{"formula": "SiN₂", "sg": "Pa3̄", "case": "(001)-plane biaxial strain: +1.2%", "xc": "optB86b-vdW", "average electron effective mass [m_e]": 0.65}
{"formula": "VPd₃", "sg": "P6₃/mmc", "case": "(0001)-plane biaxial strain: +1.5%", "xc": "r2SCAN meta-GGA", "remark": "doubtful", "atomic orbital magnetic moment (most magnetic element) [μ_B]": 0.011, "E_strain [meV atom⁻¹]": 5.551, "avg. in-plane stress (+ = tension) [GPa]": 3.367}
{"formula": "O3-NaCoO₂", "case": "uniaxial [11̄00] strain of +0.5%", "xc": "DFT (PBEsol)", "remark": "without LO-TO splitting", "highest phonon wavenumber at q = 0 (without LO–TO splitting) [cm^-1]": 575, "experiment": "unstrained NaCoO2 (alpha, three-layer hexagonal cell, R-3m): highest zone-centre phonon 586.4 cm⁻¹ (powder, 300 K, Raman)"}
{"formula": "Hf3NbAl12", "sg": "Im-3m", "xc": "r2SCAN meta-GGA", "average volume per atom [Å³/atom]": 16.4}